We ran r²SCAN on CsLiZrF6 [P312] (+3% biaxial strain in the (0001) plane, other dimensions held) and found that its computed min. direct gap is 7.558 eV.

When MgCdSTe [R3m, No. 160] is calculated with N12-SX, the computed min. direct gap is 1.279 eV.

When Cu₂GeSeS₂ [Cc, No. 9] is calculated with HSE, the computed min. direct gap is 0.989 eV.

When scheelite-type YVO₄ (external pressure of 3 GPa) is calculated with HSE, the computed min. direct gap is 4.503 eV. As measured, YVO4 (I41/amd) at ambient pressure has a band gap of 3.5 eV (host of activated phosphor).

When PTlF6 [R-3] is calculated with GGA-PBEsol, the computed min. direct gap is 6.323 eV.

We ran r²SCAN on CuGaO₂ [Pna2₁, No. 33] (under biaxial strain of -0.8% in the (010) plane) and found that its computed min. direct gap is 0.245 eV. As measured, unstrained CuGaO2 (Pna21) has a band gap of 1.47 eV (powder, diffuse reflectance absorption edge).

When BaScAuTe₃ [Cmcm, No. 63] (under biaxial strain of -0.8% in the (001) plane) is calculated with HSE, the computed min. direct gap is 1.136 eV, the energy relative to the unstrained structure is 1.156 meV atom⁻¹ and the mean biaxial stress (tension positive) is -0.775 GPa.

When CsSbSeTe [R3m, No. 160] is calculated with HSE, the computed min. direct gap is 1.859 eV.